{"compound": "YAG (yttrium aluminum garnet)", "space_group": "Ia-3d", "system": "Y self-interstitial", "method": "the study of a defect in DD-RSH-CAM (with r2SCAN's lattice and size correction)", "depth of the defect donor level below the conduction band edge (DD-RSH-CAM functional) [eV]": 1.20, "min(ET − EV, EC − ET) for the deepest defect level in DD-RSH-CAM [eV]": 1.66}
{"compound": "Fe5O7", "space_group": "Cm", "method": "r2SCAN+U", "net magnetization [Bohr magnetons per atom]": 0.3}
{"compound": "CsNdS2", "space_group": "P6_3/mmc", "method": "r2SCAN meta-GGA", "volume per atom [Å³ per atom]": 31}
{"compound": "RbCu2TaTe4", "space_group": "Ama2", "method": "r2SCAN meta-GGA", "ρ_calc [g/cm³]": 5.84, "energy relative to competing phases [meV atom⁻¹]": -8, "cohesive energy per atom [eV/atom]": 3.76}
{"compound": "HfIrGe", "space_group": "Pnma", "system": "(112) facet", "method": "DFT (PBEsol)", "surface energy σ [J m-2]": 1.9}
{"compound": "Y2Pt3Al5", "space_group": "Ibam", "method": "r2SCAN meta-GGA", "ρ_calc [g/cm³]": 8.12, "energy relative to competing phases [meV atom⁻¹]": 40, "cohesive energy per atom [eV/atom]": 5.40, "total DOS at the Fermi energy [per eV per atom]": 0.37}
{"compound": "Cu2ZnSiTe2Se2", "space_group": "C2", "system": "Bi on Si's site", "method": "the study of a defect (r2SCAN, against HSE06's band edges)", "E_form (mid-gap Fermi level, growth conditions favoring the defect) [eV]": 1.25}
{"compound": "β-bismuth niobate", "method": "r2SCAN for the defects, against the other code's G0W0 band edges", "p-type pinning energy E_pin(p) − E_VBM(G₀W₀) [eV]": 1.42}
{"compound": "Cd3Se2S", "space_group": "Cc", "method": "DD-r2SCANH with spin-orbit coupling", "calculated E_gap [eV]": 1.9}
{"compound": "ordered In0.25Al0.75As", "space_group": "P-43m", "system": "Na substitutional on Al", "method": "the study of a defect (r2SCAN, against HSE06's band edges, with one trapped carrier's self-interaction removed)", "E_form (mid-gap Fermi level, growth conditions favoring the defect) [eV]": 1.69}
{"compound": "rhombohedral lanthanum oxyfluoride", "space_group": "R-3m", "method": "vdW-DF3-opt2", "E_form [eV/atom]": -4.0, "expt.": "formation enthalpy -1211 kJ/mol (powder, 298 K, oxide melt drop solution calorimetry)"}
{"compound": "NiRh3Zn4", "space_group": "P4/mmm", "method": "r2SCAN meta-GGA", "net magnetization [Bohr magnetons per atom]": 0.0}